Calculated properties

With DFT-PBEsol, we obtain for Cu<sub>4</sub>TiS<sub>4</sub> (space group #121) a volume per atom of 17 Å³/atom.
Calculations on 2H-PbI<sub>2</sub> (-1.2% biaxial strain in the (0001) plane) with PBE+D3(BJ) yield a low-frequency dielectric constant of 16. Experimentally, unstrained PbI2 (P-3m1) has a static permittivity of 20.8 (at 0.5-1 MHz).
Calculations on cubic perovskite BaMoO<sub>3</sub> (space group #221) (at 20 GPa) with WC yield a volume per atom of 12 Å³/atom.
Calculations on Mg<sub>3</sub>CdZn<sub>2</sub>O<sub>6</sub> (space group #156) with DFT-PBEsol yield a theoretical direct gap E<sub>g</sub>,dir of 0.804 eV.
Calculations on TlBi (space group #221) (at 0.5 GPa) with DFT-r2SCAN yield a density of states N(E) averaged over approximately E<sub>F</sub> ± 0.2 eV of 0.554 states/eV per atom and a mean carrier speed at the Fermi energy of 11.59 10⁵ m/s.
Calculations on trigonal Te (space group #152) with PBE+D3(BJ) (remark: without LO-TO splitting) yield a highest optical phonon frequency at Γ of 126 cm⁻¹. In experiments on it, the highest zone-centre phonon is 141 cm⁻¹ (Raman at room temperature).
With revPBE, we obtain for Al<sub>2</sub>NP (space group #160) (+0.75% biaxial strain in the (0001) plane) a strain energy E<sub>s</sub> of 1.194 meV per atom and a mean biaxial stress (tension positive) of 1.613 GPa.
With r2SCAN+rVV10, we obtain for Mo (space group #229) a volume per atom of 16 Å³/atom. Measurements on it find a volume of 15.59 Å³/atom (diffraction).
With DFT-PBEsol, we obtain for TaNb<sub>7</sub>N<sub>8</sub> (space group #42) (-3% uniaxial strain along [001], other dimensions held) (remark: doubtful: the average over energy may be far from the value at the Fermi level itself, and can even change the other way) a density of states N(E) averaged over approximately E<sub>F</sub> ± 0.4 eV of 0.111 states/eV per atom.
With PET-OMAD-S (machine-learned potential), we obtain for wurtzite MgO (space group #186) (+2.25% shear strain between [1-100] and [11-20]) a strain energy E<sub>s</sub> of 0.806 meV per atom and a shearing stress (τ) of 0.971 GPa.
With DFT-PBEsol, we obtain for SiGe (space group P3m1) (at 2 GPa) a lattice parameter a of 3.883 Å, a length of lattice vector c of 12.82 Å, a ρ<sub>calc</sub> of 3.994 g/cm^3, a mean nearest-neighbour (NN) spacing of 2.374 Å, a minimum distance from Ge to its nearest neighbors of 2.383 Å and a distance from Ge to its farthest first-shell neighbor of 2.443 Å.
With vdW-DF2, we obtain for TiMoN2 (space group P-3m1) (+3% uniaxial strain along [1-100]) a density of states N(E) averaged over approximately E<sub>F</sub> ± 0.2 eV of 0.445 states/eV per atom, a mean carrier speed at the Fermi energy of 2.936 10⁵ m/s, a strain energy E<sub>s</sub> of 10.76 meV per atom and a uniaxial stress σ (positive in tension) of 10.51 GPa.
Calculations on Si<sub>3</sub>CO<sub>8</sub> (space group #5) with DFT-PBEsol yield a lattice parameter a of 6.568 Å, a cell parameter along the b axis of 6.560 Å, a length of lattice vector c of 6.519 Å, a ρ<sub>calc</sub> of 2.651 g/cm^3, a mean nearest-neighbour (NN) spacing of 1.522 Å and an angle between the a and c axes of the conventional cell of 90.32 °.
Calculations on MgHfSi<sub>2</sub>O<sub>7</sub> (space group #5) with DFT-PBE yield a directional harmonic mean hole mass ⟨1/m<sub>h</sub>*⟩⁻¹ of 2.593 mₑ, a VRH shear modulus G of 66.98 GPa and a Young's modulus (Voigt–Reuss–Hill average) of 173.6 GPa.
Calculations on Mg<sub>2</sub>TiHfO<sub>6</sub> (space group #146) with RPBE yield a theoretical direct gap E<sub>g</sub>,dir of 3.936 eV.
With DFT-PBEsol, we obtain for MgTe (space group P63mc) (remark: without LO-TO splitting) a highest optical phonon frequency at Γ of 276 cm⁻¹.
Calculations on Al2SeS (space group P-6m2) (+1.5% biaxial strain in the (0001) plane) with PBE+D3(BJ) yield a strain along the (0001) plane normal of -0.811 %.
With DFT-PBEsol, we obtain for WSiC2 (space group P63mc) (-3% uniaxial strain along [0001]) a density of states N(E) averaged over approximately E<sub>F</sub> ± 0.2 eV of 0.473 states/eV per atom.
With WC, we obtain for TaMoW2 (space group P2/m) a theoretical band gap E<sub>g</sub> of 0.0 eV.
With DFT-PBE, we obtain for InSc<sub>5</sub>Al<sub>2</sub>N<sub>8</sub> (space group #119) a theoretical band gap E<sub>g</sub> of 2.4 eV.
Calculations on BrF<sub>3</sub> (space group #36) (+1% biaxial strain in the (001) plane) with vdW-DF-C09 (remark: doubtful: it relaxed to a cell whose proportions differ from the given one's by over 8%) yield an electron effective mass m* of 1.45 mₑ.
With DFT-PBEsol, we obtain for GaAl<sub>7</sub>P<sub>8</sub> (space group #6) (+1% uniaxial strain along [010]) a low-frequency dielectric constant of 11.
With MACE-MPA-0 (machine-learned potential), we obtain for Pd<sub>3</sub>AgCu<sub>2</sub>Sn<sub>2</sub> (space group #6) (+0.8% biaxial strain in the (001) plane) a strain energy E<sub>s</sub> of 0.840 meV per atom and a mean biaxial stress (tension positive) of 1.036 GPa.
Calculations on MnFeCo (space group #107) (+1.12% shear strain between [100] and [001]) with DFT-PBE (remark: doubtful) yield a theoretical band gap E<sub>g</sub> of 0.0 eV.
With DFT-PBEsol, we obtain for SnMgTe<sub>2</sub> (space group #166) (at 3 GPa) a theoretical band gap E<sub>g</sub> of 0.0 eV.
Calculations on HfTiNbN3 (space group P3m1) (-0.8% biaxial strain in the (0001) plane) with DFT-PBE yield a density of states N(E) averaged over approximately E<sub>F</sub> ± 0.2 eV of 0.412 states/eV per atom, a strain energy E<sub>s</sub> of 2.057 meV per atom and a mean biaxial stress (tension positive) of -3.527 GPa.
Calculations on SnGeSe4 (space group C2) with PET-OMat-S (machine-learned potential) (remark: doubtful: it includes the strain energy of another functional's geometry) yield a total energy with respect to the C2/m-ordered phase of 1.519 meV per atom.
Calculations on SnSb<sub>2</sub>Se<sub>2</sub>Te<sub>2</sub> (space group #160) with DFT (LDA) yield a formation energy from the elements of -0.2 eV per atom.
With HSE06@PBE, we obtain for InGa<sub>3</sub>Se<sub>2</sub>S<sub>2</sub> (space group #156) (at 3 GPa) a theoretical band gap E<sub>g</sub> of 1.7 eV.
Calculations on SnPbO<sub>3</sub> (space group #38) with GW (G₀W₀@PBEsol) yield a theoretical band gap E<sub>g</sub> of 2.9 eV. When SnPbO3 (Fd-3m) is measured, the band gap is 2.8 eV (powder, UV-vis diffuse reflectance).
Calculations on a freestanding sheet of InI (+0.8% biaxial strain in its plane) with DFT-PBE yield a theoretical band gap E<sub>g</sub> of 2.0 eV.
Calculations on SnSSe (space group #24) with PBE+D3(BJ) yield a lowest optical-branch frequency at the BZ center (negative for an imaginary mode) of 33.19 cm⁻¹.